KAlZr2O6 in #123 by SCAN (remark: doubtful) → hole mass (harmonic mean over directions) 1.928 m_e
MgZrTa2O8 in #8, on the lattice of CdZrTa2O8 by HSE06@PBE → theoretical smallest direct gap 5.481 eV
BP in #216, on the lattice of BAs by DFT-PBE → mean electronic relative permittivity 9.440, long-wavelength refractive index (mean over directions) 3.072, birefringence (extraordinary less ordinary index) 0.000 [expt.: unstrained BP (F-43m): refractive index = 3 (at 632.8 nm, 298 K, Brewster angle); unstrained BP (zinc-blende, F-43m): electronic permittivity = 8.2]
Al4P2AsSb in Pmm2, at 6 GPa by DFT-PBE (remark: doubtful) → mean electronic relative permittivity 9.416, long-wavelength refractive index (mean over directions) 3.069
NaCrO2 in #12 by DFT-HSE06 → largest spin moment on one atom 2.492 μB
Sc4Rh3Pd6Ni3 in #187 by DFT-PBE → formation energy -0.59 eV/atom
ordered Hf0.5Ti0.5N in #123 by DFT-PBE → volume 10.8 Å³/atom
Co2NiPO7 in Cm by PBE+U → lattice constant a 6.454 Å, lattice constant b 8.002 Å, lattice constant c 5.089 Å, β of the conventional cell 108.6 °
W3VSi8 in #12 by PET-OMat-S (machine-learned potential) → bulk modulus 203 GPa
YNbO4 in P2/c by DFT-r2SCAN → theoretical smallest direct gap 4.082 eV [expt.: YNbO4 (C2/c): band gap = 4.4 eV (transmittance)]
MoGe3 in Pm-3n by PET-OMat-S (machine-learned potential) (remark: without LO-TO splitting) → highest zone-center phonon 289 cm-1
TiHfSiGe in #47 by DFT-PBE → formation energy -0.46 eV/atom
Na5LiSe6 in #189 by DFT-PBEsol (remark: doubtful: the k-mesh, or the interpolation on it, may be too coarse) → density of states within about 0.4 eV of the Fermi level 0.288 states/eV per atom
Zr6GaSn in #187 by DFT-PBE → volume 21.5 Å³/atom
BaSr2Hf3O9 in P4/mmm by DFT-r2SCAN (remark: doubtful) → formation energy -3.73 eV/atom
ordered In0.5Sc0.5N in #160 by DFT-PBEsol (remark: doubtful) → hole mass (harmonic mean over directions) 0.934 m_e